Calculated properties

Calculations on spinel FeV2O4 with r2SCANh yield a Fe spin moment of 3.30 Bohr magnetons and a V spin moment of 1.53 Bohr magnetons. As measured, it has an ordered moment of 0.85 μB (spinel, for V).